First-principles data

Compound	Space group	Case	Method	Remark	Result	experimental value
Fr₂HCl	R-3m, rhombohedral	Ba_{Fr}, site fraction 1/14	r²SCAN+D3(BJ)-ATM	doubtful: the moment doesn't fit the electron count, so bands are partly filled on this k-mesh	calculated widest gap near the Fermi level 2.898 eV; calculated gap between filled and empty levels 0.000 eV	-
R-phase bismuth ferrite	-	Lu_{Bi}, site fraction 1/8	B3LYP	-	calculated widest gap near the Fermi level 3.475 eV; calculated gap between filled and empty levels 3.475 eV; net spin moment of the cell 0.000 μB; largest spin moment on one atom 4.018 μB	-
ordered Ga₀.₈Al₀.₂P₀.₆As₀.₄	Cm, monoclinic	Te_{As} (next to 4 Ga), site fraction 1/6	MS-B86bl	-	calculated widest gap near the Fermi level 1.663 eV; calculated gap between filled and empty levels 0.000 eV	-
ordered Cd₀.₇₅Zn₀.₂₅S₀.₂₅Se₀.₇₅	P3m1, trigonal	Te_{Se} (site 2 of 3), site fraction 1/12	AM05	-	calculated widest gap near the Fermi level 0.429 eV; calculated gap between filled and empty levels 0.429 eV	-
stannite-type Cu₂HgSiTe₄	-	As_{Te}, site fraction 1/16	HSE06	-	calculated widest gap near the Fermi level 0.799 eV; calculated gap between filled and empty levels 0.000 eV	-
SrAl₆HfO₁₂	C2, monoclinic	-	HSE06	-	calculated widest gap near the Fermi level 5.229 eV; calculated gap between filled and empty levels 5.229 eV	-
Cd₃SSeTe	P6₃mc, hexagonal	P_{S}, site fraction 1/6	r²SCAN	doubtful	calculated widest gap near the Fermi level 0.587 eV	-
InAl3N4	Pm	C substituting for N (site 2 of 8), 1 in 16	r²SCAN	-	calculated widest gap near the Fermi level 1.775 eV; calculated gap between filled and empty levels 0.452 eV	-
B₃Si	Imma, orthorhombic	Se_{Si} (site 1 of 2), site fraction 1/16	HSE06	doubtful: the cell isn't fully relaxed	calculated widest gap near the Fermi level 1.679 eV; calculated gap between filled and empty levels 1.679 eV	undoped B3Si (Imma): band gap 2.0 eV (diffuse reflectance)
HfTi₂GeO₈	Pmm2, orthorhombic	Bi_{Ge}, site fraction 1/4	DD-r²SCANH	doubtful	calculated widest gap near the Fermi level 1.577 eV	-
KTlS	P2₁/m, monoclinic	-	HSE06	-	calculated widest gap near the Fermi level 2.210 eV; calculated gap between filled and empty levels 2.210 eV	-
ScTl₂InBr₆	R3, rhombohedral	neutral Sc_{Tl} (site 2 of 2), 30-atom supercell	GGA-PBEsol	doubtful: the moment doesn't fit the electron count, so bands are partly filled on this k-mesh	calculated widest gap near the Fermi level 1.894 eV; calculated gap between filled and empty levels 0.000 eV	-